First-principles data

compound  symmetry  functional  result  lab value
CaScSb2  R-3m, #166  r²SCAN+rVV10  nearest-neighbour Sc–Sb distance 2.94 Å; nearest-neighbour Ca–Sb distance 3.17 Å  -
Mg5Sb4  Cmce, #64  r²SCAN  reflectivity at 450 nm 50 %; reflectivity at 550 nm 48 %; reflectivity at 633 nm 48 %; reflectivity at 650 nm 48 %  -
Fe4Rh2Ir3  C2/m, #12  r²SCAN  mean Bader effective charge QB of Fe 0.70 e; mean Bader effective charge QB of Rh -0.37 e; mean Bader effective charge QB of Ir -0.68 e  -
ZnMnHfS4  Imma, #74  HSE  calculated direct band gap 0.60 eV  -
Ba2PdGe3  Fmmm, #69  r²SCAN  barium 5p occupation number per atom 6.0; centre of gravity of the occupied Ba 5p states with respect to the Fermi energy -13.51 eV; palladium 4d occupation number per atom 9.5; centre of gravity of the occupied Pd 4d states with respect to the Fermi energy -2.81 eV; germanium 4s occupation number per atom 1.5; centre of gravity of the occupied Ge 4s states with respect to the Fermi energy -8.26 eV  -
Sr2Y2Sn2S  I4/mmm, #139  r²SCAN  K0 47 GPa  -
YTi2Fe9  R-3m  r²SCAN  log-log slope of magnetic moment versus volume 0.82; bulk modulus (K) 142 GPa  -
Zn3BeTe4  I-42m, #121  r²SCAN+rVV10  energy offset between the first and second valence bands 0.00 eV  -
SrCoGe3  I4mm, #107  r²SCAN  maximum ρλ over the transport axes 23.7 ×10⁻¹⁶ Ω m²  -
Rb2(SH)Br  P21/m, #11  r²SCAN+rVV10  energy above the ground-state hull 14 meV/atom; cohesive energy Ec 3.05 eV atom⁻¹; crystallographic density Dx 3.01 g/cm³  -
Ta3Al  Pm-3n, #223  r²SCAN  reflectivity at 450 nm 57 %; reflectivity at 550 nm 60 %; reflectivity at 633 nm 59 %; reflectivity at 650 nm 58 %  -
MnNbTe4  P2/m  r²SCAN+rVV10  magnetic polarization J 0.29 T; spin polarization at the Fermi level 61 %  -
C8H7Cl2N3S  P-1, #2  r²SCAN+rVV10  nearest-neighbour H–N distance 1.01 Å; nearest-neighbour C–H distance 1.08 Å; nearest-neighbour C–N distance 1.29 Å; smallest carbon–carbon separation d_min 1.38 Å; nearest-neighbour C–S distance 1.69 Å; nearest-neighbour C–Cl distance 1.73 Å  -
Rb2SbBr6  Fm-3m  r²SCAN+rVV10  Fermi-level DOS including spin-orbit effects 0.35 per eV per atom  -
Co2Ni  I41/amd, #141  r²SCAN  magnetic polarization J 1.59 T; spin polarization at the Fermi level -65 %  -
CoS6F2  P-1, #2  r²SCAN+rVV10  elastic stiffness C45 -1.1 GPa; elastic stiffness C46 -4.8 GPa; elastic stiffness C56 -4.7 GPa  -
Sc6Ge2PTe3  C2/m, #12  r²SCAN  ωp 2.86 eV; √⟨v_F²⟩ 5.47 ×10⁵ m/s; ρλ 33.6 ×10⁻¹⁶ Ω m²; smallest principal plasma frequency 2.45 eV; largest intraband plasma frequency 3.07 eV; figure of merit ρλ along the optimal transport axis 29.9 ×10⁻¹⁶ Ω m²  -
TiCu  P4mm, #99  r²SCAN  ΔHf -0.1 eV atom⁻¹  TiCu (P4/nmm): formation enthalpy -19.2 kJ/mol (powder, high-temperature calorimetry)
PaN  Fm-3m  r²SCAN  ωp 4.52 eV; √⟨v_F²⟩ 4.61 ×10⁵ m/s; ρλ 11.7 ×10⁻¹⁶ Ω m²  -
CsLiTlCl3  P21/m, #11  r²SCAN+rVV10  energy above the ground-state hull 53 meV/atom; cohesive energy Ec 3.29 eV atom⁻¹; crystallographic density Dx 3.70 g/cm³; ΔHf (incl. SOC) -1.813 eV atom⁻¹  -
FePdAu  I4mm  r²SCAN  real part of the dielectric constant at a wavelength of 633 nm -7.2; dielectric loss factor ε″ at 633 nm wavelength 16  -
RbP2IO8  C2/m  r²SCAN  V/N 16 Å³/atom  -
LiNiO2  C2/m  r²SCAN+U shifted to the HSE06 gap  calculated absorption threshold measured from the band-gap energy 0.45 eV; direct optical absorption onset E_onset at 10 μm⁻¹ 2.65 eV; coefficient of direct absorption for 589 nm light 0.00 per μm; ideal solar cell efficiency for a 0.5 μm thick absorber with direct absorption only 8.5 %  -
TiFe6Sn6  P6/mmm, #191  r²SCAN  shear modulus 65.4 GPa; E-modulus 164 GPa; lateral contraction ratio ν 0.25; crystallographic density Dx 8.31 g/cm³; bulk modulus (K) 111 GPa; elastic anisotropy (universal index) 0.25  -